SevenNet-l3i5+D3(BJ) (machine-learned potential) predicts that Ga4TeSe2S (space group P3m1, No. 156) has a formation energy per atom of -0.51 eV atom⁻¹.
PBE predicts that PtCu5Sn6 (space group C2/m) (remark: doubtful: it includes the strain energy of another functional's geometry) has a formation energy per atom of -0.04 eV atom⁻¹.
PBEsol+D3(BJ) gives InGa2N3 (space group P3m1, No. 156) a formation energy per atom of -0.36 eV atom⁻¹.
WC gives Hf2CAl (space group Imm2, No. 44) a formation energy per atom of -0.30 eV atom⁻¹.
PBE gives W2Co2CS (space group Pmn21, No. 31) a formation energy per atom of 0.15 eV atom⁻¹.
rVV10 gives GaB2N2P (space group Amm2, No. 38) a formation energy per atom of -0.25 eV atom⁻¹.
PBEsol predicts that a sheet of InTe has a formation energy per atom of -0.27 eV atom⁻¹.
PET-OMat-S (machine-learned potential) predicts that B1 magnesium telluride (initial structure: rock salt) has a formation energy per atom of -0.82 eV atom⁻¹. When MgTe (P63mc) is measured, the formation enthalpy is -208 kJ/mol (powder, tabulated experimental enthalpy).
PBE+U predicts that CdFeF4 (space group I4/mcm, No. 140) has a formation energy per atom of -2.50 eV atom⁻¹.
MACE-MPA-0 (machine-learned potential) predicts that Ti4Co7Al6 (space group Im-3m) has a formation energy per atom of -0.36 eV atom⁻¹.
optB88-vdW predicts that Rb2Hf2O5 (space group P4/mmm, No. 123) has a formation energy per atom of -3.10 eV atom⁻¹.
PBE predicts that Ti4Cr2AlSn (space group R-3m) has a formation energy per atom of -0.15 eV atom⁻¹.
MS2 predicts that ZrNb3Si4 (space group Pmm2, No. 25) (remark: doubtful: it includes the strain energy of another functional's geometry) has a formation energy per atom of -0.30 eV atom⁻¹.
LDA gives CoCu3 (space group P63/mmc, No. 194) (remark: doubtful: it includes the strain energy of another functional's geometry) a formation energy per atom of 0.21 eV atom⁻¹.
MACE-MPA-0 (machine-learned potential) gives MgMnGe2N4 (space group Cm, No. 8) (remark: not the ground state) a formation energy per atom of -0.13 eV atom⁻¹.
PBE+D3(BJ) predicts that In3GaSe4 (space group Pm) has a formation energy per atom of -0.48 eV atom⁻¹.
PBEsol gives W3MoO12 (space group Cm, No. 8) a formation energy per atom of -2.16 eV atom⁻¹.
LDA predicts that In5NAs4 (space group R3m, No. 160) has a formation energy per atom of -0.06 eV atom⁻¹.
PBEsol gives AgTiCo6C2 (space group P4/mmm, No. 123) a formation energy per atom of -0.07 eV atom⁻¹.
PET-MAD-S 1.6 (machine-learned potential) gives Na2FBr (space group Pmmn) a formation energy per atom of -2.32 eV atom⁻¹.
PBE predicts that lead zirconate titanate 50/50 (Pb2ZrTiO6) (space group Amm2, No. 38) has a formation energy per atom of -2.41 eV atom⁻¹.
PBEsol gives BaSrHf2O6 (space group P4/mmm, No. 123) a formation energy per atom of -3.50 eV atom⁻¹.
rVV10 predicts that Ge4S2TeSe (space group Pm, No. 6) has a formation energy per atom of -0.28 eV atom⁻¹.
LDA predicts that cubic Laves phase SrRh2 has a formation energy per atom of -0.25 eV atom⁻¹.